crystal  symmetry  method  volume [Å³/atom]  lab value
4H-silicon carbide  -  r²SCAN  10.3  SiC (R3m): volume = 10.36 Å³/atom (diffraction)
hafnium orthosilicate  F-43m, No. 216  GGA-PBE  23.3  HfSiO4 (I41/amd): volume = 10.73 Å³/atom (diffraction)
ordered Al0.5Ga0.5N  P3m1, No. 156  PET-OMat-S (machine-learned potential)  11.2  -
rock-salt strontium selenide  Fm-3m, No. 225  GGA-PBE  31.3  volume = 30.23 Å³/atom (diffraction)
ordered SnS1.5Te0.25Se0.25  R3m, No. 160  r²SCAN  25.5  -
ordered TaNbMo0.5W0.5P3  Amm2, No. 38  r²SCAN  15.4  -
hafnium tantalum molybdenum carbide (HfTa2Mo3C6)  Pm, No. 6  PET-OMat-S (machine-learned potential)  11.0  -
iron  Cmcm, No. 63  SevenNet-l3i5 (machine-learned potential)  10.3  Fe (Im-3m): volume = 11.77 Å³/atom (300 K, diffraction)
B2 MgAu  Pm-3m  EAM (force field)  19.1  volume = 17.31 Å³/atom (diffraction)
sphalerite-type cadmium selenide  -  MACE-MPA-0 (machine-learned potential)  30.3  CdSe (P63mc): volume = 28.05 Å³/atom (diffraction)
Si2GeC  P-4m2, No. 115  GFN1-xTB (tight binding)  16.3  -
ordered NaBr0.25Cl0.75  Pm-3m, No. 221  PBEsol+D3(BJ)  21.9  -
ZnCdS2  P-4m2  PET-OMAD-S+D3(BJ) (machine-learned potential)  21.2  -
Ga6AlInN8  Pm  GGA-PBE  12.1  -
RhMnS4  P21/c  PET-OMat-S (machine-learned potential)  14.3  -
ordered ZnZr0.5Ti0.5O3  C2/m, No. 12  MACE-MPA-0+D3(BJ) (machine-learned potential)  12.7  -